GFN1-xTB (tight binding) predicts that Ga3AlP2As2 (Cm) (-1.5% uniaxial strain along [001]) has an atomic volume of 23 A^3/atom.
PET-OMat-S (machine-learned potential) predicts that K<sub>2</sub>MoCl<sub>6</sub> (potassium hexachloromolybdate(IV)) (Fm-3m) (biaxially strained by +0.75% in the (111) plane) has an atomic volume of 28 A^3/atom. As measured, unstrained K2MoCl6 (Fm-3m) has a volume of 26.55 Å³/atom (diffraction).
rev-vdW-DF2 predicts that PbSiGe2 (P-4m2) (-1% biaxial strain in the (001) plane) has an atomic volume of 27 A^3/atom.
DFT-PBEsol predicts that face-centered cubic iridium has an atomic volume of 14 A^3/atom. Measurements on it find a volume of 14.15 Å³/atom (diffraction).
PET-OMAD-S (machine-learned potential) predicts that YInAlN<sub>3</sub> (Imm2) (at 8 GPa) has an atomic volume of 11 A^3/atom.
revPBE+D3(BJ) predicts that PbSnBi<sub>2</sub> (R3m) (at 2 GPa) (remark: doubtful: it relaxed to a cell whose proportions differ from the given one's by over 8%) has an atomic volume of 30 A^3/atom.
SevenNet-l3i5 (machine-learned potential) gives TlCu<sub>3</sub>O<sub>2</sub> (R-3m) an atomic volume of 16 A^3/atom.
PET-MAD-S 1.6 (machine-learned potential) predicts that Ge<sub>4</sub>WPbO<sub>8</sub> (P2/m) has an atomic volume of 16 A^3/atom.